Computed values

According to PBEsol, Ta2O5 in C2/m (-2% biaxial strain in the (100) plane) has a volume of 17.4 A^3/atom. As measured, unstrained Ta2O5 (Pmmm) has a volume of 12.73 Å³/atom (diffraction). According to GFN1-xTB (tight binding), zinc-blende AlAs in F-43m (-0.5% biaxial strain in the (111) plane) has a volume of 21.6 A^3/atom. In the lab, unstrained AlAs (F-43m) shows a volume of 22.67 Å³/atom (diffraction). According to r2SCAN, Ca2Pt5AuAl4 in Cmmm (+1.5% uniaxial strain along [001]) has a volume of 18.0 A^3/atom. According to PBEsol, NbO in Pm-3m (+1% biaxial strain in the (110) plane) has a volume of 12.4 A^3/atom. In the lab, unstrained NbO (Pm-3m) shows a volume of 12.44 Å³/atom (diffraction). At the PBEsol level, NiAuBi2 in P-3m1 shows a volume of 21.9 A^3/atom. At the PBEsol level, Au2InSnSb2 in R3m shows a volume of 24.9 A^3/atom. According to r2SCAN, Cs2MgH4 in I4/mmm has a volume of 19.5 A^3/atom. Experiment gives Cs2MgH4 (Pnma) a volume of 23.59 Å³/atom (diffraction). At the r²SCAN+SOC level, TaGe2 in P6222 (at 5 GPa) shows a volume of 15.6 A^3/atom. In experiments on TaGe2 (P6222) at ambient pressure, the volume is 15.79 Å³/atom (diffraction). At the r²SCAN+rVV10 level, Sn2PbGeSe2Te2 in Pm shows a volume of 29.2 A^3/atom. According to rMS-RPBEl, hexagonal TaB2 has a volume of 9.2 A^3/atom. In the lab, it shows a volume of 8.81 Å³/atom (diffraction). According to r²SCAN+D3(BJ), Ti2Sn3S7Se3 in P3m1 (-1.5% uniaxial strain along [11-20]) has a volume of 22.3 A^3/atom. According to PBEsol, c-BP (-2% uniaxial strain along [110]) has a volume of 11.4 A^3/atom. Experiment gives unstrained BP (F-43m) a volume of 11.77 Å³/atom (diffraction).